First-principles data

Within PBE0@PBE, ordered Ba0.5Sr0.5PbO3 in Imm2 (+4.5% shear strain between [100] and [010]) is found to have a calculated electronic band gap of 1.51 eV.
Within GW (G₀W₀@PBEsol), InAl2P3 in I-4m2 (on the lattice of InAl2As3) is found to have a calculated electronic band gap of 2.07 eV.
Within HSE06@PBE, cubic perovskite potassium niobate (+2.25% biaxial strain in the (001) plane, other dimensions held) (remark: doubtful: a single step from semilocal orbitals may not be sound here) is found to have a calculated electronic band gap of 3.29 eV.
PbZnHgTe3 in Imm2 was studied in HSE06@PBE, where its calculated electronic band gap equals 0.91 eV.
Mg3Au in P6_3/mmc was studied in PBE, where its calculated electronic band gap equals 0.00 eV.
Within HSE06, AlCl3 in C2/m (-0.75% biaxial strain in the (001) plane) is found to have a calculated electronic band gap of 6.58 eV.
Ru2CoNiSi8 in Cm (-1% uniaxial strain along [001]) was studied in revTPSS, where its calculated electronic band gap equals 0.00 eV.
Within PW91, FeCo2 in C2/m (+1.5% biaxial strain in the (001) plane) is found to have a calculated electronic band gap of 0.00 eV.
Within PBEsol, KLi6Sc in R-3m is found to have a calculated electronic band gap of 0.00 eV.
Ba2TiSnO6 in Amm2 was studied in HSEsol, where its calculated electronic band gap equals 3.71 eV.
Within PBE0@PBE, ordered Mg0.25Cd0.25Zn0.5O in P3m1 (+2.25% biaxial strain in the (0001) plane) is found to have a calculated electronic band gap of 2.18 eV.
ordered Hf0.5Zr0.5TaO4 in Pm (-1.5% uniaxial strain along [100]) was studied in PBEsol, where its calculated electronic band gap equals 0.00 eV.
Within TPSS, GaB3N2P2 in P3m1 is found to have a calculated electronic band gap of 0.60 eV.
HfMoN2 in P-6m2 (+1% biaxial strain in the (0001) plane) was studied in r²SCAN, where its calculated electronic band gap equals 0.00 eV.
Within HSEsol, ordered Sn0.25Ge0.75 in P3m1 (+1.2% uniaxial strain along [0001]) (remark: doubtful: the step to a band edge, which was taken from another method's bands, may not hold here) is found to have a calculated electronic band gap of 0.00 eV.
rutile titanium dioxide was studied in HSE03, where its calculated electronic band gap equals 2.97 eV. Measurements on TiO2 (P42/mnm) find a band gap of 3.0 eV (rutile, bulk).
ordered Ge0.5Si0.5O2 in C222_1 (+3% biaxial strain in the (001) plane) was studied in SCAN, where its calculated electronic band gap equals 4.90 eV.
CdCo3O4 in P3m1 was studied in revPBE, where its calculated electronic band gap equals 0.00 eV.
A 2D form of HfSeTe was studied in r²SCAN, where its calculated electronic band gap equals 0.31 eV.
zinc-blende InAs in F-43m (-3% biaxial strain in the (001) plane) was studied in HSE06, where its calculated electronic band gap equals 0.48 eV. Measurements on unstrained InAs (F-43m) find a band gap of 0.36 eV.
Within HSEsol, lanthanum fluoride in Pm-3m is found to have a calculated electronic band gap of 8.81 eV. Experiment gives LaF3 (P-3c1) a band gap of 9.7 eV.
CdSn3O4 in P4mm was studied in HSE06@PBE, where its calculated electronic band gap equals 0.95 eV.
Within MS2, Sn2GeTe3 in P-3m1 (-2% biaxial strain in the (0001) plane) is found to have a calculated electronic band gap of 0.00 eV.
ordered HfS0.75Se0.75Te0.5 in Pm was studied in LDA, where its calculated electronic band gap equals 0.00 eV.
Within HSE06@PBE, ordered Ga0.75Al0.25N in P3m1 (+1.2% biaxial strain in the (10-10) plane) is found to have a calculated electronic band gap of 3.43 eV. When Ga0.75Al0.25N (alloy, P63mc) is measured, the band gap is 3.95 eV (film, 106 nm, 300 K, spectroscopic ellipsometry).
Mo2O3S3 in C2/m (at 7.5 GPa) was studied in PBEsol, where its calculated electronic band gap equals 0.00 eV.
fluorite zirconia (at 2.5 GPa) was studied in GW (G₀W₀@LDA), where its calculated electronic band gap equals 4.95 eV. When ZrO2 (cubic fluorite, Fm-3m) at ambient pressure is measured, the band gap is 5.8 eV (indirect).
Within PBEsol, Pb3SSe2 in Immm (remark: doubtful: the gap is so narrow that the bands may be crossed or inverted) is found to have a calculated electronic band gap of 0.10 eV.
Within HSE06, ordered MgS0.5Se0.5 in F-43m is found to have a calculated electronic band gap of 3.83 eV.
Within PBEsol, Ru3Sb4 in C2/m is found to have a calculated electronic band gap of 0.00 eV.
Within HSE06, K3CuCr2O8 in P-3m1 is found to have a calculated electronic band gap of 2.26 eV.
ordered Ti2Al0.5In0.5N in P-6m2 was studied in LDA, where its calculated electronic band gap equals 0.00 eV.